Computed values

Formula & Symmetry & Functional & V/N [Å3/atom] & measured \\
\hline
Na4Al3Ge3O12Br & P-43n & r2SCAN meta-GGA & 16 & volume 16.35 Å³/atom (diffraction) \\
Fe7Ni2 & P-3m1 & r2SCAN meta-GGA & 12 & - \\
AgCu2NiSc4 & R-3m, No. 166 & r2SCAN meta-GGA & 17 & - \\
Rh6CaGe3Sb & P-6m2, No. 187 & r2SCAN meta-GGA & 16 & - \\
In2Ag4Sr3 & C2/m, No. 12 & r2SCAN meta-GGA & 28 & - \\
GaAg3Sc4 & P4/mmm, No. 123 & r2SCAN meta-GGA & 20 & - \\
Tb2CrN4 & P21/m & r2SCAN meta-GGA & 13 & - \\
Sc10Ge3As3 & P-62m, No. 189 & r2SCAN meta-GGA & 20 & - \\
Ge2As2O7 & P-1, No. 2 & r2SCAN meta-GGA & 16 & - \\
InCuRbBr6 & P1, No. 1 & r²SCAN+rVV10 & 32 & - \\
SnCuAc & P63/mmc, No. 194 & r2SCAN meta-GGA & 27 & - \\
Rh3Ca2Si & P63/mmc, No. 194 & r2SCAN meta-GGA & 17 & - \\
Co3Ca2O8 & P63mc, No. 186 & r²SCAN+U & 12 & - \\
PaK2Se3 & C2/m, No. 12 & r²SCAN+rVV10 & 31 & - \\
AlTlRb2As2 & Ibam, No. 72 & r²SCAN+rVV10 & 31 & - \\
MgSc3 & P63/mmc, No. 194 & r2SCAN meta-GGA & 24 & - \\
CuPdBaSi2 & I-4m2, No. 119 & r2SCAN meta-GGA & 20 & - \\
Zn11CuSr & C2/m, No. 12 & r2SCAN meta-GGA & 16 & - \\
Sn4Cu4Sr3 & Immm, No. 71 & r2SCAN meta-GGA & 25 & - \\
RbNa2CrO4 & I-42m & r²SCAN+U & 16 & - \\
NaBrO3 & P213, No. 198 & r2SCAN meta-GGA & 15 & volume 15.09 Å³/atom (diffraction) \\
Pd2BiNaF8 & I422, No. 97 & r2SCAN meta-GGA & 14 & - \\
Zn4Ag2Cu & C2/m, No. 12 & r2SCAN meta-GGA & 15 & - \\
Ta2HfN & P4/nmm, No. 129 & r2SCAN meta-GGA & 15 & - \\